DFT results

We ran r2SCAN meta-GGA on Ni3Zn (P6_3/mmc) and found that its ρ is 9.08 g cm⁻³, its energy relative to the most stable decomposition products is 29 meV per atom, its cohesive energy per atom is 3.96 eV atom⁻¹ and its total density of states (TDOS) at EF is 0.79 per eV per atom. When LiAgF3 (Pnma) (bands: r2scan) is calculated with constrained RPA (on r2SCAN's bands without spin), the on-site Coulomb repulsion U in the frontier d bands from constrained RPA is 4.1 eV, the JH (cRPA, frontier d bands) is 0.33 eV, the cRPA U/W ratio of the frontier d bands is 2.10 and the interionic electron-transfer cost normalised to the hopping-induced spread of the orbitals is 2.80. When caesium hexachloroniobate(V) (R-3) is calculated with DFT (PBE), the computed Eg^dir is 2.34 eV. Measurements on HgF2 (Fm-3m) find a bulk modulus of 94.4 GPa (powder, high-pressure X-ray diffraction). We ran r2SCAN+rVV10 on mercury(II) fluoride (Pnma) and found that its K0 is 103 GPa. When Nb6AlSn (Pm-3) is calculated with DFT (PBE), the shear elastic modulus is 38 GPa and the tensile modulus is 106 GPa. We ran r2SCAN meta-GGA on Fe6Ga3As (P-6m2) (remark: the magnetic order is undecided) and found that its largest local moment is 2.82 Bohr magnetons, its saturation magnetization is 0.00 T, its magnitude of the spin polarisation of the Fermi-level density of states is 0.0 % and its energy of the lowest non-ferromagnetic order relative to the ferromagnetic state is -1 meV per magnetic atom. We ran r2SCAN+U on LiMn2Cr3O8 (R3m) and found that its largest local moment is 3.96 Bohr magnetons, its saturation magnetization is 0.56 T and its energy of the lowest non-ferromagnetic order relative to the ferromagnetic state is -10 meV per magnetic atom. We ran r2SCAN meta-GGA on potassium nonahydridorhenate(VII) (R32) and found that its E_form is -0.31 eV atom⁻¹.